Computed values

Q: What does HSE06 give for monoclinic CsGa5S8 (C2/m, monoclinic)?
A: The calculated band gap is 2.82 eV.

Task: estimate the PBEsol result for hexagonal LuNiPb (P63mc, hexagonal).
Answer: formation energy -0.40 eV per atom

Q: What does PBEsol give for hexagonal Cu2Ni5Ru (P-6m2, hexagonal)?
A: The net magnetic moment is 0.40 μB per atom.

Task: estimate the r2SCAN+D3(BJ) result for orthorhombic O2S (Aea2, orthorhombic) (-0.8% uniaxial strain along [100]).
Answer: onset of strong absorption (10 per μm) 3.821 eV, reflectance at 589 nm 7.944 %, refractive index at 589 nm 1.785, extinction coefficient at 589 nm 0.000, refractive index at 193 nm 1.202 and extinction coefficient at 193 nm 0.058
When O2S (Aea2) is measured, the refractive index is 1.48 (film, at 670 nm, 85 K, two-angle laser interferometry).